Simulation summary

formula  space group  system  method  result  measured
Ba2RuZnN  P4/mmm  -  DFT-r2SCAN  atomic volume 25 Å³/atom  -
CeNi2Al3  P6/mmm  -  DFT (LDA)  heat of formation -0.6 eV atom⁻¹  -
Hf2RuAl3  P6_3/mmc  +3.6% uniaxial strain parallel to [11-20]  rMS-RPBEl  density of states within about 0.4 eV of the Fermi energy 0.747 states/eV per atom  -
CmCl3  P6_3/m  shear strain of +1.2% between the [11-20] and [1-100] directions  DFT-HSE06  net magnetization 1.8 Bohr magnetons per atom  -
CdIrLi2  I4/mmm  -  AM05  atomic volume 15 Å³/atom  -
YCu2BiO2Se2  Cmm2  10 GPa  GW (G0W0 from r2SCAN)  theoretical direct band gap 2.263 eV  -
LuClAt2  R3m  -  TASK  theoretical direct band gap 3.377 eV  -
Ag2VPO6  C2/m  under biaxial strain of +1% in the (100) plane  DFT-HSE06  cell length a 12.53 Å; cell length b 6.319 Å; c-axis lattice parameter 6.457 Å; mass density 5.115 g/cm3; mean nearest-neighbor separation 1.708 Å; shortest center-to-vertex distance in the V coordination polyhedron 1.607 Å  Ag2VPO6 (C2/m): a = 12.431, b = 6.298, c = 6.3 Å (single crystal, single-crystal X-ray diffraction, on the paper's own axes)